the lead zirconium niobium oxide Pb2ZrNbO6 in Pmm2 was studied in r2SCAN+rVV10, where its electronic density of states near the Fermi level (within about 0.2 eV) equals 0.269 states/eV per atom.
rock-salt TiN in Fm-3m was studied in DFT-LDA, where its C44 equals 180.3 GPa, its isotropic Poisson ratio (VRH) equals 0.229, its polycrystalline P-wave velocity equals 10.45 km s⁻¹, its S-wave velocity of the polycrystalline material equals 6.196 km s⁻¹ and its Debye temperature from elastic constants equals 977.0 K. In the lab, it shows a C44 of 163 GPa (cubic), a Poisson's ratio of 0.25, a longitudinal speed of sound of 9.4 km/s (Brillouin scattering), a transverse speed of sound of 5.72 km/s (Brillouin scattering) and a Debye temperature of 636 K (B1, calorimetric, computed per mole of metal atoms only, low-temperature specific heat).
ordered Sn0.625Si0.375 in Cm (+1.5% shear strain between [010] and [001]) was studied in r²SCAN, where its mean nearest-neighbour (NN) spacing equals 2.629 Å, its minimum first-shell coordination distance d_min of Si equals 2.587 Å and its first-shell Si bond distance (max.) equals 2.668 Å.
Within GGA-PBE, B20 MnSi in P213 (+3% biaxial strain in the (111) plane) is found to have a calculated bandgap energy of 0.0 eV. Experimentally, unstrained MnSi (P213) has a band gap of 0 eV (a metal, no gap).
the cobalt vanadium silicide CoVSi2 in P21 was studied in GGA-PBEsol, where its D_calc equals 5.830 g/cc, its mean nearest-neighbour (NN) spacing equals 2.310 Å, its a-axis length equals 4.591 Å, its b equals 4.474 Å, its unit-cell edge length c equals 4.606 Å and its lattice angle β of the conventional cell equals 91.02 deg.
Within GGA-PBEsol, IrRuGeSi in P4mm (+0.5% biaxial strain in the (001) plane) is found to have a V/N of 13 Å³ per atom.
the cerium lanthanum cobalt silicide CeLaCo2Si2 in P4mm (+0.5% biaxial strain in the (001) plane) was studied in GGA-PBE, where its largest atomic spin magnetic moment equals 0.477 μ_B.
Within GGA-PBE, the magnesium cadmium zinc selenide MgCdZn2Se4 in Amm2 is found to have a hole effective mass mh* harmonically averaged over directions of 0.368 m0.
SnC7 in P-43m (on the lattice of GeC7) was studied in GFN1-xTB (tight binding), where its effective mass of electrons equals 0.40 m0.
ordered CsBr0.5Cl0.5 in P4/mmm was studied in PBE0@PBE, where its calculated minimum vertical band gap equals 6.825 eV.
Within MACE-MPA-0 (machine-learned potential), the Co-Al compound CoAl3 in R-3m is found to have a bulk modulus B0 of 97 GPa.
YAg in Pm-3m was studied in PET-OMat-S (machine-learned potential), where its V/N equals 24 Å³ per atom. As measured, YAg (Pm-3m) has a volume of 23.52 Å³/atom (diffraction).
Within DFT-LDA, ordered Sn0.25Ge0.625Si0.125 in R3m (-2% biaxial strain in the (0001) plane) is found to have an electronic density of states near the Fermi level (within about 0.2 eV) of 0.170 states/eV per atom.
Within PBE+D3(BJ), MoWS2Se2 in P-6m2 (+2% uniaxial strain along [1-100], other dimensions held) is found to have a calculated bandgap energy of 0.7 eV. In experiments on MoWS2Se2 (alloy, P63/mmc), the optical gap is 1.74 eV (nanostructure, UV-Vis absorbance).
Within GGA-PBEsol, the gallium aluminum arsenide Ga2AlAs3 in P3m1 (remark: doubtful) is found to have a one-third of the trace of the high-frequency dielectric tensor of 13.08 and a zero-frequency electronic refractive index (directional average) of 3.617.
Ge2N2O in Cmc21 (+1% uniaxial strain along [010]) was studied in HSE06@PBE, where its calculated minimum vertical band gap equals 4.235 eV.